Measurements on SnS2 (2H polytype, hexagonal layered, P-3m1) find an electron affinity of 4.16 eV (single crystal, (001) face, 300 K, IPES and XPS secondary electron cut-off).
Q: What does PBE give for SnS2(001) surface in Fd-3m, no. 227 (10.3 Å thick layer)?
A: The EA is 5.02 eV.

Task: estimate the HSE03 result for AgLiCl2(10-10) surface in R-3m, no. 166 (8.6 Å thick layer).
Answer: EA 3.63 eV

Experimentally, WS2 (R3m) has an optical gap of 2.07 eV (3R).
Task: estimate the HSE06@PBE result for 3R-WS2 in R3m, no. 160.
Answer: calculated VBM–CBM gap 1.35 eV

Task: estimate the HSE06 result for the In_Mg defect in MgZnCl4 in C2/m, no. 12 (+1.6% biaxial strain in the (100) plane ({0001} of the parent hexagonal lattice), 1 in 6 substituted).
Answer: calculated widest gap in the density of states around EF 3.176 eV, calculated energy gap between occupied and unoccupied states 1.145 eV, total magnetic moment per cell 1 μB and highest spin moment of any atom 0.340 μB

Task: estimate the PW91 result for SnSi2 in P3m1.
Answer: calculated energy gap between occupied and unoccupied states 0.044 eV

Experiment gives K (bcc, Im-3m) a mean surface energy of 0.149 J/m².
Q: What does r2SCAN give for K(001) surface in Im-3m, no. 229 (15.6 Å thick layer)?
A: The surface energy γ is 0.12 J m-2.

Task: estimate the PBEsol result for Sn2GeSeTe2 in P3m1.
Answer: calculated VBM–CBM gap 0.19 eV

Q: What does PBE give for Na5Li3HfO6 in R3?
A: The V/N is 12.2 Å³ per atom.

Task: estimate the PBE result for P substituting for Ge in SiGe in Imm2 (under +1.2% of biaxial strain in the (110) plane, 1 in 16) (remark: doubtful: it includes the strain energy of another functional's geometry).
Answer: substitution energy 0.47 eV

Q: What does PBEsol give for B1 AlN?
A: The maximum phonon frequency at Γ (simulation cell) is 711.4 1/cm.

Q: What does PBEsol give for MgZnO2(010) surface in Cmmm, no. 65 (11.8 Å thick layer)?
A: The E_vac − EF is 4.68 eV.

Q: What does PET-OMAD-S (machine-learned potential) give for InGa2P2As in P3m1, no. 156?
A: The elastic stiffness constant C44 is 29.86 GPa, the VRH Poisson's ratio is 0.282 and the HV (empirical estimate) is 5.247 GPa.

Q: What does EAM (force field) give for the (010) surface of WMo in Pmm2 (11.1 Å film)?
A: The surface energy γ is 2.39 J m-2.

Q: What does PBEsol give for MnP-type NiGe?
A: The enthalpy of formation is -0.38 eV/atom.

Q: What does PBEsol give for NaScHgCd in P4mm, no. 99?
A: The cell parameter a is 3.476 Å and the length of lattice vector c is 7.460 Å.

In experiments on Li2CuO2 (Immm), a = 3.662, b = 2.864, c = 9.395 Å (orthorhombic Immm, laboratory powder X-ray diffraction, on the paper's own axes).
Task: estimate the PBE result for Li2CuO2 in Immm.
Answer: cell parameter a 2.905 Å, lattice parameter b 3.721 Å and length of lattice vector c 9.325 Å